First-principles data

Calculations on B35 CoSn with GGA-PBE yield a mass density of 8.61 g/cm^3, an E_hull (compound itself excluded from the hull) of -38 meV/atom, an E_coh per atom of 4.18 eV atom⁻¹ and a density of states at the Fermi energy of 0.49 per eV per atom.
Calculations on trigonal Li5Tm3Mg2N6 (space group P-3m1) with r²SCAN yield a mass density of 6.46 g/cm^3 and an E_hull (compound itself excluded from the hull) of 52 meV/atom.
Calculations on tetragonal Cs2CuF6 (space group I4/mmm) with GGA-PBE yield a largest atom-resolved magnetic moment of 0.44 μB, a magnetisation μ0M of 0.06 T and a FM stabilisation energy against the most favourable competing order of 0.0 meV per magnetic atom.
Calculations on orthorhombic CsBeF3 (space group Cmc21) with an optimally tuned hybrid (PBE-based, with a spin-orbit correction) yield a calculated Eg^dir − Eg (optimally tuned hybrid) of 0.13 eV.
Calculations on CsLiZnO2 (space group I-4m2) with HSE yield a calculated direct gap Eg^dir of 4.17 eV and a mass density of 5.14 g/cm^3.
With GGA-PBE, we obtain for rock-salt SnTe (space group Fm-3m) a formation enthalpy of -0.29 eV atom⁻¹. As measured, SnTe (Fm-3m) has a formation enthalpy of -60.7 kJ/mol (298 K).
Calculations on fcc Rh with r²SCAN yield a mass density of 12.46 g/cm^3, an E_hull (compound itself excluded from the hull) of 0 meV/atom, an E_coh per atom of 5.44 eV atom⁻¹ and a density of states at the Fermi energy of 1.24 per eV per atom. As measured, Rh (Fm-3m) has a density of 12.4 g/cm³ (fcc, 298 K) and a cohesive energy of 5.98 eV per atom (heat of sublimation).
Calculations on nantokite (CuCl) with DD-r2SCANH with spin-orbit coupling yield a calculated band gap Eg of 3.05 eV. Experimentally, it has a band gap of 3.4 eV (4 K).
Calculations on hexagonal Rh3Pd3SbAs2 (space group P-62m) with r²SCAN yield a bulk modulus of 174 GPa.
Calculations on rhombohedral MgCu4As2 (space group R-3m) with r²SCAN yield a mass density of 6.88 g/cm^3, an E_hull (compound itself excluded from the hull) of 67 meV/atom, an E_coh per atom of 3.42 eV atom⁻¹ and a density of states at the Fermi energy of 0.21 per eV per atom.
With r²SCAN, we obtain for tetragonal Y5Mg3H6 (space group P4mm) a largest atom-resolved magnetic moment of 0.18 μB, a magnetisation μ0M of 0.02 T, an unsigned degree of spin polarisation at EF of 7 % and a FM stabilisation energy against the most favourable competing order of 0.0 meV per magnetic atom.
Calculations on tetragonal BaAuGa3 (space group I4mm) with r²SCAN yield a calculated band gap Eg of 0.00 eV.